First-principles data

[r2SCAN+rVV10] RhIn7Se20 in P1, no. 1: density = 5.31 g/cm³, energy above competing phases = 96 meV/atom, cohesive energy = 3.19 eV/atom
[DFT (r2SCAN)] Cu4USi2 in Pnnm, no. 58: net moment = 0.0 μB/atom
[the study of a defect in HSE06 (in r2SCAN+rVV10's lattice)] realgar (As4S4) in P21/c, interstitial H: defect's donor level by HSE06, below the conduction-band bottom = 1.28 eV, defect's acceptor level by HSE06, above the valence-band top = 1.71 eV, defect's deepest level by HSE06, from the nearer band edge = 1.28 eV, formation energy of interstitial H⁺ at the valence-band top, from H2 gas, by HSE06 = 0.06 eV
[r2SCAN+rVV10] B33 NiZr: net moment = 0.0 μB/atom
[r2SCAN+D4] (20-1)-oriented Ta2ScS6 surface in C2/m, no. 12: surface energy = 0.1 J/m2
[r2SCAN+rVV10] 15R-zinc(II) sulfide: volume = 19 Å³/atom; vs lab value: volume 19.85 Å³/atom (15-layer polytype, diffraction)
[DFT (r2SCAN)] Cd2GeP4 in Pnma, (001) surface: surface energy = 0.5 J/m2
[DFT (r2SCAN)] (130)-oriented Sn2Pt3 surface in Cmcm, no. 63: work function = 4.8 eV
[DFT (r2SCAN)] Mo2Sm2C3 in P2_1/c, no. 14, neutral C vacancy (remark: 4f moments left out): change of the net moment by a vacancy = 0.53 μB
[r2SCAN+rVV10] KCs3 in P6_3/mmc, no. 194: net moment = 0.0 μB/atom
[DFT (r2SCAN)] Ti3Pb2O8 in C2/m, no. 12: bulk modulus = 76 GPa
[DFT (r2SCAN)] cubic argentous oxide: net moment = 0.0 μB/atom
[r2SCAN+rVV10] Ti3Hf2Ge4 in Pnma, no. 62: mean surface energy of the equilibrium shape = 2.17 J/m², share of the equilibrium shape on its main form of face = 12 %, flatness of the equilibrium shape = 1.025, elongation of the equilibrium shape = 1.04, sphericity of the equilibrium shape = 0.97, formation energy of a 5 nm particle = -0.572 eV per atom
[an independent-particle absorption spectrum (r2SCAN, shifted to HSE06's gap)] MoAl2O6 in P4_2/mnm, no. 136, gap: HSE06, wavelength: 589, thickness: 500: calculated height of the onset of absorption above the band gap = 0.91 eV, refractive index at 589 nm = 2.45, birefringence at 589 nm = 0.148
[r2SCAN+rVV10] CdCN2 in I-42d, (110) surface: ionization energy = 5.8 eV
[the study of a defect (r2SCAN+rVV10, against HSE06's band edges)] In4As3P in P-43m, no. 215, Ni interstitial defect: defect's formation energy in mid-gap, under the growth that favours it = 1.81 eV, interstitial's formation energy in mid-gap, from its element = 1.30 eV
[DFT (r2SCAN)] TiSi2O6 in C2/c, no. 15: volume = 12 Å³/atom
[PBE0] RuHf3Ca24O32 in Pm-3m, no. 221: volume = 14 Å³/atom
[r2SCAN+rVV10] Cu2AgSbSe4 in I-42m, no. 121: density = 5.88 g/cm³, energy above competing phases = 26 meV/atom, cohesive energy = 3.31 eV/atom
[DFT (r2SCAN)] Zn3Pd4Y2 in Cmce, no. 64: density = 8.41 g/cm³, energy above competing phases = 10 meV/atom, cohesive energy = 3.99 eV/atom, states at Fermi level = 0.38 per eV per atom
[DFT (r2SCAN)] (100)-oriented Sn7Be8CAs12P4 surface in P1, no. 1 (remark: may be polar): surface energy = 0.8 J/m2
[DFT (r2SCAN)] TbCuW2O8 in P-1: volume = 12 Å³/atom; vs lab value: volume 12.75 Å³/atom (diffraction)
[r2SCAN+D4] HfGeTe4 in Cmc21: density = 7.00 g/cm³, energy above competing phases = -13 meV/atom; vs lab value: density 7.35 g/cm³ (orthorhombic, 113 K, X-ray density)
[DD-RSH-CAM, as a correction to r2SCAN+rVV10] (001)-oriented SnKBr2F surface in P2_1/m, no. 11: electron affinity by DD-RSH-CAM = 2.29 eV, ionisation energy by DD-RSH-CAM at the most stable face = 6.95 eV